Simulation summary

At the GGA-PBEsol level, Fe2CoNi [P4/mmm, No. 123] shows a lattice parameter a of 2.886 angstrom, a c lattice constant of 15.84 angstrom, a calculated density of 8.663 g/cm³ and an avg. NN distance rNN of 2.426 angstrom. According to TPSS, CoIrNi2Si4 [Pm, No. 6] has a density of electronic states g(E) within roughly 0.2 eV on either side of the Fermi level of 0.359 states/eV per atom. At the LDA level, TaSe2 [P6_3/mmc, No. 194] (in the unit cell of TaS2) shows a density of electronic states g(E) within roughly 0.2 eV on either side of the Fermi level of 0.649 states/eV per atom. At the GGA-PBE level, LiMnP2 [P2_1/c, No. 14] shows a cell volume per atom of 13.4 Å3/atom. According to GGA-PBEsol, wurtzite CdS [P63mc] has a θD from the mean sound velocity of 214.4 K. As measured, CdS (P63mc) has a Debye temperature of 215 K (from elastic constants, low-temperature limit, T = 0). According to PW91, willemite-II Si3N4 (external pressure of 20 GPa) has a calculated Eg of 4.20 eV. In the lab, Si3N4 (amorphous) at ambient pressure shows a band gap of 5.0 eV (approximate value). According to HSE06@PBE, scheelite-type CaMoO4 [I4_1/a, No. 88] has a calculated smallest valence-to-conduction band gap at the same k-point of 5.234 eV. As measured, CaMoO4 (I41/a) has a band gap of 3.87 eV (powder, optical band gap). According to GGA-PBEsol, NiSi [P6_3/mmc, No. 194] (wurtzite starting geometry) (remark: doubtful: it includes the strain energy of another functional's geometry) has a formation energy of -0.02 eV per atom. When NiSi (Pnma) is measured, the formation enthalpy is -0.447 eV/atom (298 K). At the GGA-PBEsol level, AlTaC2 [P4/mmm, No. 123] shows a density of electronic states g(E) within roughly 0.2 eV on either side of the Fermi level of 0.224 states/eV per atom, a Fermi velocity averaged over the Fermi surface of 4.982 10⁵ m/s, a Hill shear modulus of 179.0 GPa, a Hill Young's modulus EH of 440.3 GPa, a C11 of 532.7 GPa and a C12 of 176.2 GPa. According to r²SCAN, cubic Laves phase ScAl2 (+1.5% biaxial strain parallel to (001)) has a lowest q = 0 optical phonon frequency ν_opt (minus sign if imaginary) of 166.5 cm^-1. According to r²SCAN, TaMo2N3 [P6_3/mmc, No. 194] has a formation energy of -0.68 eV per atom. At the LDA level, CoPtNi6Si8 [Pm, No. 6] shows a density of electronic states g(E) within roughly 0.4 eV on either side of the Fermi level of 0.279 states/eV per atom.